Calculated properties

## CaMg2La in Fm-3m
MS0 results
D(E) averaged from about 0.4 eV below to about 0.4 eV above EF: 0.822 states/eV per atom

## Hf2IrSi2 in #127
r2SCAN meta-GGA results
D(E) averaged from about 0.4 eV below to about 0.4 eV above EF: 0.325 states/eV per atom

## As2Te5 in #12, neutral vacant tellurium site (2-fold site), 35-atom cell, As-rich
HSE06+D3(BJ) results
remark: doubtful: it includes the strain energy of another functional's geometry
defect formation energy: 1.33 eV

## (010) Sr2Pt2In surface in #15, 8.9 Å film
PET-OMat-S (machine-learned potential) results
surface energy σ: 0.78 J m⁻²

## Na2CuCl3 in #139
MACE-MPA-0 (machine-learned potential) results
G_VRH: 12.51 GPa
isotropic Young's modulus in the Voigt–Reuss–Hill (VRH) scheme: 32.24 GPa
Poisson's ratio (Hill): 0.289
longitudinal sound velocity vl (polycrystalline): 3.837 km/s
isotropic aggregate VS: 2.092 km/s
Debye temperature from elastic constants: 252.2 K

## InGa3N4 in #25, phosphorus incorporated on the nitrogen sublattice (next to 2 Ga and 2 In), 1 in 16
GW (G₀W₀@r2SCAN) results
computed widest DOS gap near the Fermi level EF: 1.391 eV
computed gap between the highest occupied and lowest unoccupied levels: 1.391 eV
experiment: InGa3N4 (alloy, P63mc): band gap 2.55 eV (film, 105 nm, 295 K, optical transmission)

## (001) lithium cadmium borate surface in #2, 5.5 Å film
HSE06 hybrid DFT results
computed energy gap: 4.45 eV

## Ta4FeCo in I422, neutral Ta-on-Fe antisite, 24-atom cell
r2SCAN meta-GGA results
D(E) averaged from about 0.4 eV below to about 0.4 eV above EF: 0.911 states/eV per atom

## (001) LuNiAl2 surface in #63, 16.9 Å film
r2SCAN+rVV10 results
electron work function: 4.09 eV

## Pt5Cu7 in C2/m, (010) surface, 12.1 Å film
r2SCAN meta-GGA results
surface energy σ: 1.79 J m⁻²

## gallium selenide, free-standing 2D crystal
GGA-PBEsol results
electron affinity (EA): 3.80 eV

## (100) aluminum arsenate surface in #65, 12.0 Å film
vdW-DF3-opt1 results
electron work function: 7.93 eV

## Zr3In, (0001)-oriented slab, about 10 Å thick, with Pb for the outermost In
GGA-PBEsol results
average nearest-neighbor distance: 3.043 angstrom
thickness between the outermost atoms: 8.369 angstrom
nearest-neighbour separation between a substitutional atom and the host film: 3.145 angstrom

## Cr3Mn3O8 in C2/m
r2SCAN+rVV10 results
remark: not the ground state
largest local spin magnetic moment μ_spin: 4.141 μ_B

## Cr2InCl6 in #162
GGA-PBEsol results
D(E) averaged from about 0.2 eV below to about 0.2 eV above EF: 0.715 states/eV per atom
electron spin polarization in an energy window around EF: 100 %
G_VRH: 6.76 GPa
isotropic Young's modulus in the Voigt–Reuss–Hill (VRH) scheme: 18.45 GPa
C11: 39.08 GPa
C12: 27.84 GPa

## Zn6STe5 in #6, copper incorporated on the zinc sublattice (site 5 of 6), 1 in 12
r2SCAN meta-GGA results
length of lattice vector a: 7.283 angstrom
cell length b: 4.214 angstrom
c-axis lattice parameter: 10.40 angstrom
⟨dNN⟩ (dopant site, 4-fold coordination): 2.549 angstrom
ΔV_atom/V_atom: -1.287 %

## SrPt4B in P6/mmm, neutral Pt vacancy (13-fold site), 36-atom cell, from the pure elements
MS1 results
remark: doubtful: it includes the strain energy of another functional's geometry
defect formation energy: 1.97 eV

## Ba3In2P4 in #15, silicon incorporated on the phosphorus sublattice (site 1 of 2), 1 in 16
r2SCAN meta-GGA results
substitution energy: 2.14 eV

## HfZr5N5 in #2, molybdenum incorporated on the zirconium sublattice (site 3 of 3), 1 in 15
SevenNet-l3i5 (machine-learned potential) results
substitution energy: 3.19 eV

## (100) TbCuSb2 surface in #129, 8.6 Å film
GGA-PBEsol results
total magnetic moment per atom: 1.47 Bohr magnetons per atom

## SnSiGe2 in #26, antimony incorporated on the tin sublattice (site 1 of 2), 1 in 8
HSE06 hybrid DFT results
computed widest DOS gap near the Fermi level EF: 0.200 eV
computed gap between the highest occupied and lowest unoccupied levels: 0.000 eV

## Fr2CdSe2 in #72, neutral interstitial hydrogen atom, 30-atom cell
DD-PBE0 results
remark: doubtful: differences from other cells or methods may come from unequal k-meshes, smearings or other settings
largest local spin magnetic moment μ_spin: 0.330 μ_B

## Sn3PbSe2Te2 in Fmm2
PBE0 results
computed energy gap: 0.73 eV

## CaZnSe2 in Cmmm
PET-OMAD-S (machine-learned potential) results
highest Γ-point phonon frequency of the simulation cell: 244.2 1/cm